DFT results

tetragonal Hf3Nb2O10 (I4/mmm, #139), (001) plane strained biaxially by -2.4%; PET-MAD-S 1.6 (machine-learned potential); energy relative to the unstrained cell 25.41 meV/atom; mean in-plane stress, positive in tension -16.57 GPa
HfZrO4 (Pc), -2.4% biaxial strain in the (001) plane, other dimensions held; r2SCAN meta-GGA; mean distance to the nearest neighbour 2.036 Å; shortest distance from O to its first shell of neighbours 2.003 Å; longest distance from O to its first shell of neighbours 2.202 Å
Hf2Nb2VC5 (R3m); GGA-PBEsol; density of states within about 0.2 eV of the Fermi level 0.361 states/eV per atom
tetragonal Al2AsP (P-4m2, #115), -3% [001] uniaxial strain; PBE+D3(BJ) (remark: without LO-TO splitting); highest zone-center phonon 428 cm-1
CoAgNi (P3m1), -1.5% uniaxial strain along [0001]; GGA-PBEsol (remark: doubtful); mean transverse strain 0.360 %
monoclinic Zr2Ni2GeSi3 (Pm, #6); RPBE (remark: doubtful: it includes the strain energy of another functional's geometry); formation energy -0.35 eV/atom
orthorhombic NbWO4 (Cmmm, #65), (001) plane strained biaxially by -1.2%; PET-MAD-S 1.6 (machine-learned potential); volume 11.2 Å³/atom
tetragonal LaYTi2O6 (I-42m, #121); GGA-PBEsol; density of states within about 0.2 eV of the Fermi level 0.528 states/eV per atom
aluminium arsenide, +1.5% [111] uniaxial strain; GGA-PBEsol (remark: without LO-TO splitting); highest zone-center phonon 351 cm-1 [measured: unstrained AlAs (zinc blende, F-43m): highest zone-centre phonon 363 cm⁻¹ (Raman)]
orthorhombic Ba2TiSnO6 (Pmm2, #25); r2SCAN meta-GGA; volume 13.6 Å³/atom
rhombohedral Pd2Co3 (R-3m, #166), (001) plane strained biaxially by +1.6%; GGA-PBEsol; density of states within about 0.2 eV of the Fermi level 1.025 states/eV per atom; spin polarisation near the Fermi level -70.68 %; largest spin moment on one atom 1.904 μB; mean in-plane stress, positive in tension 6.384 GPa
trigonal CaCd2P2 (P-3m1, #164); r2SCAN meta-GGA (remark: without LO-TO splitting); highest zone-center phonon 257 cm-1